Simulation summary

crystal & symmetry & observed & method & formation enthalpy [eV per atom] \\
\hline
Cu2GaBS4 & I-4 & - & DFT-r2SCAN & -0.57 \\
MgCu2-type YbNi2 & - & formation enthalpy -96.01 kJ/mol (Knudsen effusion vapour pressures) & DFT-r2SCAN & -0.32 \\
RhSi15C16 & Cm & - & DFT-r2SCAN & -0.15 \\
LaCu4Al6 & Pbam & - & DFT-r2SCAN & -0.26 \\
Mg2CdO3 & P-3m1 & - & HSEsol & -2.24 \\
Bi2InO5 & Pnma & - & DFT-r2SCAN & -1.30 \\
SmRhBi & Pnma & - & DFT-r2SCAN & -0.83 \\
Sc5SbTe4 & R-3m & - & r²SCAN+rVV10 & -1.33 \\
Cu3VSe4 & P-43m & - & DFT-r2SCAN & -0.58 \\
LiSiB & F-43m & - & DFT-HSE06 & -0.17 \\
La2SbTe3 & P-4m2 & - & r²SCAN+rVV10 & -1.57 \\
Be7Cd8SnSi16As32 & I-4 & - & r²SCANh & -0.18 \\